r2SCAN meta-GGA predicts that NdMnGe (space group P4/nmm, No. 129) has a states at the Fermi level of 0.079 per eV per atom.
r2SCAN+rVV10 gives C18H14FNO2 (space group P-1, No. 2) a hole mass (at 9° from b) of 2.1 m_e and a hole mass (at 8° from a) of 8.1 m_e.
r2SCAN+rVV10 gives Rb2PuI4Cl2 (space group P-1, No. 2) a sizes of spin moments (with spin-orbit coupling, Pu) of 3.81 μB.
r2SCAN meta-GGA predicts that Ta6W (space group C2/m) has a unscreened plasma energy of free electrons of 6.80 eV, a least unscreened plasma energy over polarisations of 5.90 eV, a lowest plasmon of 23.06 eV, a plasmonic quality −ε1/ε2 at 633 nm of 0.10, a sunlight absorbed by an opaque piece of 34 % and a daylight through a 10 nm film of 33 %.
r2SCAN meta-GGA predicts that YMnFe (space group Imma) has an energy of formation of 0.07 eV per atom.
r2SCAN meta-GGA gives Y3Ni2Ag (space group P4/mmm, No. 123) a states at the Fermi level per eV per atom of its element (Y 4d) of 0.69, a states at the Fermi level per eV per atom of its element (Ni 3d) of 0.49 and a states at the Fermi level per eV per atom of its element (Ag 4d) of 0.055.
HSE06 hybrid DFT predicts that CrVF6 (space group R-3, No. 148) has a sizes of the largest moments within atomic spheres (Cr) of 2.45 μB and a sizes of the largest moments within atomic spheres (V) of 1.56 μB.
r2SCAN meta-GGA gives TaIrCuAl (space group F-43m, No. 216) a mean electron mass of 0.37 electron masses.
r2SCAN meta-GGA gives Ca4RhCu3 (space group Pmm2, No. 25) a mean Bader charge (Ca) of 1.31 e, a mean Bader charge (Rh) of -1.74 e and a mean Bader charge (Cu) of -1.16 e.
r2SCAN meta-GGA gives MgCuGa2 (space group R3m) a volume of 17.0 Å³ per atom.
r2SCAN meta-GGA predicts that MgPd2Si (space group Cmcm, No. 63) has an energy of formation of -0.69 eV per atom.
r2SCAN meta-GGA predicts that NaIn3S5 (space group Pbam) has an energy of formation of -0.91 eV per atom.
r2SCAN+rVV10 gives K2Ce2CrSe6 (space group C2/m, No. 12) a volume of 30.0 Å³ per atom.
r2SCAN shifted to the HSE06 gap gives BiMg2HfO6 (space group R3) a refractive index at 589 nm (across c) of 2.44 and a refractive index at 589 nm (along c) of 2.31.
r2SCAN meta-GGA gives Li2CN2 (space group I4/mmm, No. 139) a field gradient Vzz (N) of 1.77 ×10²¹ V/m², a field gradient's asymmetry (N) of 0.00, a quadrupole coupling size (N) of 0.876 MHz and a highest NQR line (N) of 0.657 MHz.
r2SCAN+rVV10 predicts that AlGeTe3 (space group Cmc2_1, No. 36) has a mean interband ε2 from 800 to 2500 nm of 9.1.
r2SCAN meta-GGA gives half-Heusler TmPdBi a nearest neighbours (Pd–Bi) of 2.87 Å and a nearest neighbours (Tm–Pd) of 2.87 Å.
r2SCAN+rVV10 gives Y8P3Te3S (space group R-3m) a states at the Fermi level of 0.39 per eV per atom.
r2SCAN meta-GGA gives CaFeOSe (space group Pnma) a shear modulus of 30.7 GPa, a Young's modulus of 79.6 GPa, a Poisson ratio of 0.29, a density of 4.22 g/cm³, a hydrostatic bulk modulus of 63.6 GPa and a universal anisotropy index of 0.83.
r2SCAN meta-GGA gives V2FeNiIr2Al2 (space group P-4m2, No. 115) a sizes of spin moments (with spin-orbit coupling, V) of 0.48 μB, a sizes of spin moments (with spin-orbit coupling, Fe) of 2.33 μB, a sizes of spin moments (with spin-orbit coupling, Ni) of 0.63 μB and a net spin moment (with spin-orbit coupling) of 1.75 μB per formula unit.
r2SCAN meta-GGA gives Ni7Rh2Cu (space group P-1, No. 2) a states at the Fermi level of 0.90 per eV per atom.
r2SCAN meta-GGA gives Sr2Ni5B4 (space group C2/m, No. 12) a unscreened plasma energy of free electrons of 2.80 eV, a least unscreened plasma energy over polarisations of 1.77 eV, a lowest plasmon of 12.77 eV, a plasmonic quality −ε1/ε2 at 633 nm of 0.22, a sunlight absorbed by an opaque piece of 46 % and a daylight through a 10 nm film of 33 %.
HSE06 hybrid DFT gives Sr3HfV2O9 (space group C2, No. 5) a sizes of the largest moments within atomic spheres (V) of 0.75 μB.
r2SCAN meta-GGA predicts that MgZnTi2O6 (space group R3) has a bulk modulus of 186 GPa.
r2SCAN meta-GGA gives PdSi4P4 (space group P1, No. 1) an electrons per atom (filled shells, Pd 4d) of 9.1, a band centre from the Fermi level (filled shells, Pd 4d) of -4.45 eV, an electrons per atom (filled shells, Si 3p) of 2.5, an electrons per atom (filled shells, P 3p) of 3.6 and a band centre from the Fermi level (filled shells, P 3p) of -4.91 eV.
r2SCAN + spin-orbit coupling predicts that double perovskite La2MgGeO6 has a r2SCAN gap with the coupling of 4.87 eV.
r2SCAN meta-GGA predicts that LaMg2 (space group P63/mmc) has a volume of 28.4 Å³ per atom. Experiment gives LaMg2 (Fd-3m) a volume of 28.49 Å³/atom (295 K, diffraction).
r2SCAN meta-GGA gives Sr2Ca2Zn3 (space group R-3m, No. 166) a reflectance (450 nm) of 54 %, a reflectance (550 nm) of 55 %, a reflectance (633 nm) of 60 % and a reflectance (650 nm) of 61 %.
r2SCAN meta-GGA gives YAu3Al (space group P2_1/m, No. 11) an interband ε2 (0.5 eV) of 83, an interband ε2 (0.75 eV) of 52, an interband ε2 (1 eV) of 44, an interband ε2 (1.25 eV) of 36, an interband ε2 (1.5 eV) of 28 and an interband ε2 (2 eV) of 19.
r2SCAN meta-GGA predicts that LaYAgGa (space group F-43m, No. 216) has a permittivity at 633 nm (ε1) of 0.26 and a permittivity at 633 nm (ε2) of 16.
r2SCAN meta-GGA gives YbCr2Al20 (space group Fd-3m, No. 227) an electrons per atom (filled shells, Yb 5d) of 2.5, a band centre from the Fermi level (filled shells, Yb 5d) of -3.55 eV, an electrons per atom (filled shells, Yb 4f) of 13.7, a band centre from the Fermi level (filled shells, Yb 4f) of -0.77 eV, an electrons per atom (filled shells, Cr 3d) of 5.6 and a band centre from the Fermi level (filled shells, Cr 3d) of -2.22 eV.
r2SCAN meta-GGA gives Y5ZnIn4 (space group P4/mmm) an electrons per atom (filled shells, Y 4d) of 2.2, a band centre from the Fermi level (filled shells, Y 4d) of -1.92 eV, an electrons per atom (filled shells, Zn 3d) of 9.9, a band centre from the Fermi level (filled shells, Zn 3d) of -7.34 eV, an electrons per atom (filled shells, In 5s) of 1.2 and a band centre from the Fermi level (filled shells, In 5s) of -5.86 eV.